Task: estimate the PET-MAD-S 1.6 (machine-learned potential) result for Ag5Zn3 [#123].
Answer: volume 16.2 A^3/atom

Task: estimate the DFT (PBEsol) result for LiCrO2 [#12] (-1.5% biaxial strain in the (001) plane).
Answer: volume 8.3 A^3/atom
Experimentally, unstrained LiCrO2 (R-3m) has a volume of 8.76 Å³/atom (diffraction).

Task: estimate the hybrid DFT (HSE06) result for Ba3Hf2S7 [#139].
Answer: volume 26.2 A^3/atom

Task: estimate the DFT (r2SCAN) result for Sc5Pt4Hg [#123].
Answer: volume 18.5 A^3/atom

Q: What does hybrid DFT (HSE06) give for U3O8 [Cmmm] (+2.25% biaxial strain in the (010) plane)?
A: The volume is 15.6 A^3/atom.
Measurements on unstrained U3O8 (C222) find a volume of 15.08 Å³/atom (diffraction).

Task: estimate the DFT (r2SCAN) result for TiWO5 [#38].
Answer: volume 13.0 A^3/atom

Q: What does GFN1-xTB (tight binding) give for NbWSe5 [#11]?
A: The volume is 18.4 A^3/atom.

Task: estimate the DFT (PBEsol) result for KPdF6 [#166] (-3.6% uniaxial strain along [1-100]).
Answer: volume 14.4 A^3/atom

Task: estimate the DFT (r2SCAN) result for CoPt2Ni5 [#139].
Answer: volume 11.9 A^3/atom

Q: What does DFT (PBEsol) give for CsTl2NbS4 [#121]?
A: The volume is 29.9 A^3/atom.

Q: What does mBEEF give for Ti2MnRh2AuGa2 [#115]?
A: The volume is 14.1 A^3/atom.

Q: What does DFT (r2SCAN) give for Ag2MgSiO4 [#82] (at 2 GPa)?
A: The volume is 12.7 A^3/atom.

Q: What does GFN1-xTB (tight binding) give for Si7Ge2Sn5 [R3m] (at 4 GPa)?
A: The volume is 24.6 A^3/atom.

Task: estimate the DFT (r2SCAN) result for Mn3Fe3Co2Pt2 [#99] (remark: doubtful).
Answer: volume 13.1 A^3/atom

Q: What does MACE-MPA-0 (machine-learned potential) give for Fe5Co6In [#71]?
A: The volume is 12.2 A^3/atom.

Task: estimate the r2SCAN+D3(BJ)-ATM result for Cd5Cu3 [#107].
Answer: volume 16.9 A^3/atom

Task: estimate the PET-OMat-S (machine-learned potential) result for A15 Zr3Au [Pm-3n].
Answer: volume 21.2 A^3/atom
When Zr3Au (Pm-3n) is measured, the volume is 20.64 Å³/atom (diffraction).

Task: estimate the DFT (r2SCAN) result for TiCu2Al [#194] (+1.5% biaxial strain in the (0001) plane).
Answer: volume 14.2 A^3/atom
Experimentally, unstrained TiCu2Al (Fm-3m) has a volume of 13.66 Å³/atom (diffraction).

Task: estimate the PET-OMat-S (machine-learned potential) result for Pd2CuIn [#123] (+2% biaxial strain in the (110) plane).
Answer: volume 16.0 A^3/atom

Task: estimate the DFT (r2SCAN) result for AgNi2AsO6 [#146] (spins alternating (10-11) planes).
Answer: volume 10.3 A^3/atom

Task: estimate the PET-OMat-S (machine-learned potential) result for CoAgSn6 [R-3].
Answer: volume 24.8 A^3/atom

Task: estimate the DFT (PBEsol) result for Ta4Ag [#87].
Answer: volume 17.6 A^3/atom

Q: What does r2SCAN+D3(BJ) give for CBr4 [#15] (at 8 GPa)?
A: The volume is 21.3 A^3/atom.

Task: estimate the DFT (r2SCAN) result for LiAg4Zn4 [#139].
Answer: volume 15.3 A^3/atom